DFT results

Q: What does PET-OMat-S (machine-learned potential) give for Ni$_{3}$PdZr$_{2}$HfSb$_{4}$ in No. 6 (-0.8% biaxial strain parallel to (001))?
A: The energy relative to the unstrained cell is 1.160 meV/atom and the mean in-plane stress, positive in tension is -1.199 GPa.

Q: What does AM05 give for Ru8Ge in I4/mmm (remark: doubtful: it includes the strain energy of another functional's geometry)?
A: The formation energy is 0.1 eV/atom.

Q: What does GGA-PBEsol give for ScLaLi$_{6}$ in No. 123 (cell parameters taken from Mg$_{6}$LaSc)?
A: The density of states within about 0.2 eV of the Fermi level is 1.403 states/eV per atom.

Q: What does r2SCAN meta-GGA give for InGaSTe in Ima2 (at 3 GPa)?
A: The volume is 25 Å³/atom.

Q: What does GGA-PBEsol give for Si$_{5}$Se$_{6}$ in No. 12?
A: The volume is 20 Å³/atom.

Task: estimate the SevenNet-l3i5+D3(BJ) (machine-learned potential) result for Sr$_{2}$NCl in No. 227.
Answer: formation energy -1.6 eV/atom

Q: What does r²SCAN+D3(BJ) give for V2Pt2S6TeSe in P1 (spins ferromagnetic)?
A: The formation energy is -0.7 eV/atom.

Task: estimate the GGA-PBEsol result for Sc4O in Cmce (+1.2% shear strain between [001] and [010]).
Answer: density of states within about 0.2 eV of the Fermi level 1.583 states/eV per atom, energy relative to the unstrained cell 0.329 meV/atom and shear stress 0.486 GPa

Q: What does PET-MAD-S 1.6 (machine-learned potential) give for Li2MgI4 in P-1?
A: The shear modulus (Hill average) is 12.71 GPa, the Young's modulus (Hill average) is 31.39 GPa, the highest zone-centre vibration of the computed cell is 294.2 cm⁻¹, the energy relative to the Cmmm order is 30.96 meV/atom, the Poisson's ratio (Hill average) is 0.235 and the longitudinal speed of sound in a polycrystal is 2.939 km/s.

Q: What does SevenNet-l3i5 (machine-learned potential) give for Ba3Mg2Cu2As4 in P-3m1?
A: The lowest optical phonon at the zone centre (negative if imaginary) is 40.30 cm⁻¹.

Q: What does GGA-PBEsol give for OsCaSrH$_{6}$ in No. 216?
A: The electron effective mass is 0.70 m_e.

Task: estimate the WC result for WB$_{4}$ in No. 71 (+3.38% shear, axes [100] and [010]).
Answer: density of states within about 0.2 eV of the Fermi level 0.085 states/eV per atom

When AlAgS2 (P3m1) is measured, the volume is 18.14 Å³/atom (diffraction).
Q: What does PBEsol+U give for AlAgS$_{2}$ in No. 166?
A: The volume is 19 Å³/atom.

Q: What does RPA@r²SCAN give for LaH$_{2}$Br in No. 166?
A: The formation energy is -1.2 eV/atom.

Task: estimate the rev-vdW-DF2 result for MoTaS$_{2}$Se$_{2}$ in No. 160.
Answer: volume 20 Å³/atom

Task: estimate the SOGGA11-X result for ZrICl in No. 1 (ordered, space group P1).
Answer: computed band gap 2.4 eV

Task: estimate the GGA-PBEsol result for K$_{4}$Au$_{2}$PBi in No. 38 (-2% [100] uniaxial strain).
Answer: energy relative to the unstrained cell 0.425 meV/atom and uniaxial stress, positive in tension -0.201 GPa

Task: estimate the r2SCAN meta-GGA result for ZnTa$_{2}$ in No. 69 (+1% [010] uniaxial strain).
Answer: longest distance from Ta to its first shell of neighbours 3.537 Å and mean transverse strain -0.299 %

Q: What does r2SCAN meta-GGA give for Ru$_{3}$IrZr$_{2}$ in No. 166?
A: The density is 11.37 g/cm³, the mean distance to the nearest neighbour is 2.729 Å, the lattice constant a is 5.140 Å, the lattice constant c is 12.99 Å and the mean distance from the Ru site to its 6 nearest neighbours is 2.588 Å.

Q: What does GGA-PBEsol give for FeCu12In3 in P4/mmm (on the lattice of FePt12In3)?
A: The magnetic moment is 0.2 μB/atom.

Task: estimate the r²SCAN+rVV10 result for NiCoCr$_{6}$V$_{2}$Nb$_{2}$ in No. 10.
Answer: formation energy 0.1 eV/atom

Q: What does r2SCAN meta-GGA give for WCo2Cu in I4/mmm?
A: The density of states within about 0.2 eV of the Fermi level is 0.521 states/eV per atom and the mean Fermi velocity is 4.127 10⁵ m/s.

Q: What does SCAN give for TiSnBa$_{2}$O$_{6}$ in No. 123 (initial symmetry Pmm2)?
A: The energy relative to the P4/mmm structure is 0.00 meV/atom.

Task: estimate the r2SCAN meta-GGA result for Ca$_{4}$As$_{2}$ClI in No. 166 (R$\bar{3}$m ordering, 40% unlike pairs).
Answer: volume 29 Å³/atom